| Compound | Space group | System | Method | Remark | Result | observed |
|---|---|---|---|---|---|---|
| ordered NaIn$_{0.5}$Ga$_{0.5}$ | F-43m | - | DFT-LDA | - | density of states within about 0.2 eV of the Fermi energy 0.228 states/eV per atom; mean Fermi speed 7.500 10⁵ m/s | - |
| NbTaSi2 | Pmm2 | - | r²SCAN | - | calculated band-gap energy 0.00 eV | - |
| YSc$_2$Al$_3$N$_6$ | C2 | - | GGA-PBEsol | - | m$_h$* (harmonic average over directions) 0.419 m0 | - |
| GaSe | P-6m2 | - | revPBE+D3 | - | atomic volume 25.6 A^3/atom | volume = 24.14 Å³/atom (diffraction) |
| vacancy-ordered double perovskite Cs$_2$TeI$_6$ | - | +1.2% [110]/[001] shear strain | PBE0@PBE | - | calculated band-gap energy 2.42 eV | unstrained Cs2TeI6 (Fm-3m): optical gap = 1.59 eV (UV-vis reflectance) |
| ordered Ge$_{0.5}$Si$_{0.5}$O$_2$ | P-3m1 | under 6 GPa pressure | GGA-PBE | - | atomic volume 18.4 A^3/atom | - |
| PdNb$_2$Te$_6$ | - | two-dimensional (2D) nanosheet, under an in-plane biaxial strain of +1.5% | PET-OMAD-S (machine-learned potential) | - | strain energy per atom 3.046 meV atom⁻¹; avg. in-plane σ$_{2D}$ (tension > 0) 0.829 N/m | - |
| SnSi$_6$C$_7$ | R3m | under uniaxial strain of -2.25% in the [0001] direction | GFN1-xTB (tight binding) | - | average electron effective mass 0.60 m0 | - |
| Pu2C3-type Y$_2$C$_3$ | - | - | GGA-PBE | doubtful: it includes the strain energy of another functional's geometry | E$_{form}$ -0.35 eV atom⁻¹ | - |
| cubic InP | F-43m | biaxially strained by -1.5% in the (001) plane | DFT-LDA | - | strain energy per atom 3.396 meV atom⁻¹; mean in-plane stress σ$_∥$ (positive = tensile) -1.478 GPa | - |
| Ga$_2$AlPAs$_2$ | P3m1 | - | PET-OMat-S (machine-learned potential) | - | E$_{form}$ -0.41 eV atom⁻¹ | - |
| Ti3CoCGe2 | Fd-3m | - | GGA-PBE | - | total magnetic moment per atom 0.00 Bohr magnetons per atom | - |
| ordered Pd$_2$Ge$_{0.5}$Si$_{0.5}$ | C2/m | - | MACE-MPA-0 (machine-learned potential) | - | E$_{form}$ -0.51 eV atom⁻¹ | - |
| Ba$_2$LiAlO$_4$ | P4/mmm | - | GGA-PBEsol | doubtful | m$_h$* (harmonic average over directions) 1.894 m0 | - |
| Fe$_2$PdNi | P4/mmm | - | GGA-PBEsol | doubtful | density of states within about 0.4 eV of the Fermi energy 1.173 states/eV per atom; near-E$_F$ spin polarization -73.01 % | - |
| ordered Hf$_{0.75}$Zr$_{0.25}$S$_2$ | Pmm2 | - | GGA-PBE | - | E$_{form}$ -1.31 eV atom⁻¹ | - |
| 2H-BaCoO3 | P63/mmc | - | PBE+U | - | density of states within about 0.2 eV of the Fermi energy 0.315 states/eV per atom; near-E$_F$ spin polarization -97.43 %; largest local spin magnetic moment μ$_{spin}$ 0.843 μB | ordered moment = 0.53 μB (hexagonal, chains of face-sharing CoO6 octahedra, for Co, neutron powder diffraction) |
| Zr$_3$WN$_4$ | P-6m2 | - | PET-OMAD-S (machine-learned potential) | - | atomic volume 11.2 A^3/atom | - |
| ordered Mg$_{0.25}$Zn$_{0.75}$S | P3m1 | - | DFT-LDA | - | atomic volume 19.3 A^3/atom | - |
| chalcopyrite MgSiP$_2$ | I-42d | - | GGA-PBE | - | m$_h$* (harmonic average over directions) 0.344 m0 | - |
| ordered CdIn$_{1.5}$Al$_{0.5}$O$_4$ | R-3m | - | MACE-MPA-0 (machine-learned potential) | - | E$_{form}$ -1.82 eV atom⁻¹ | - |
| BaPdF$_4$ | I4/mcm | biaxially strained by -0.75% in the (110) plane | GGA-PBE | - | strain energy per atom 0.796 meV atom⁻¹; mean in-plane stress σ$_∥$ (positive = tensile) -0.662 GPa | - |
| ordered SnZrS$_{0.5}$Se$_{3.5}$ | P3m1 | - | rev-vdW-DF2 | - | average electron effective mass 0.42 m0 | - |
| zinc-blende ZnSe | F-43m | biaxially strained by +1.5% in the (001) plane | MACE-MPA-0 (machine-learned potential) | - | atomic volume 24.0 A^3/atom | unstrained ZnSe (F-43m): volume = 22.76 Å³/atom (diffraction) |
| rock-salt HfN | Fm-3m | - | DFT-LDA | - | atomic volume 11.2 A^3/atom | volume = 11.53 Å³/atom (diffraction) |
| MnFePtCo | P4mm | biaxially strained by +2.4% in the (100) plane | GGA-PBEsol | doubtful | atomic volume 12.8 A^3/atom | - |
| ordered AlSb$_{0.25}$P$_{0.25}$As$_{0.5}$ | Pm | - | GGA-PBEsol | - | shortest bond length from Sb to its first coordination sphere 2.585 Å; longest Sb–X distance (X = first-shell neighbor) 2.612 Å | - |
| ordered MnS$_{0.5}$Se$_{0.5}$ | C2/m | +1.6% strain along [001], no Poisson relaxation | GGA-PBEsol | - | m$_h$* (harmonic average over directions) 0.202 m0; largest local spin magnetic moment μ$_{spin}$ 4.069 μB; strain energy per atom 1.616 meV atom⁻¹; longitudinal stress in uniaxial tension (+) or compression (−) 2.028 GPa | - |
| Al$_2$B$_4$N$_5$As | Amm2 | - | PBE+D3(BJ) | - | crystal density 2.617 g/cm^3; ⟨d$_{NN}$⟩ 1.495 Å; cell length a 6.325 Å; b lattice parameter 8.110 Å; c-axis lattice parameter 5.992 Å; average As-site bond length (3 nearest neighbors) 2.200 Å | - |
| W$_2$MoVS$_8$ | Pmm2 | biaxially strained by -3% in the (010) plane | PBE+D3(BJ) | - | atomic volume 16.2 A^3/atom | - |
| ordered MnIrSn$_{0.5}$Si$_{0.5}$ | Pmn2$_1$ | biaxially strained by +2% in the (001) plane, cell otherwise fixed | GGA-PBE | - | total magnetic moment per atom 1.28 Bohr magnetons per atom | - |
| MoCo | R-3m | biaxially strained by +0.75% in the (0001) plane | GGA-PBE | - | total magnetic moment per atom 0.00 Bohr magnetons per atom | - |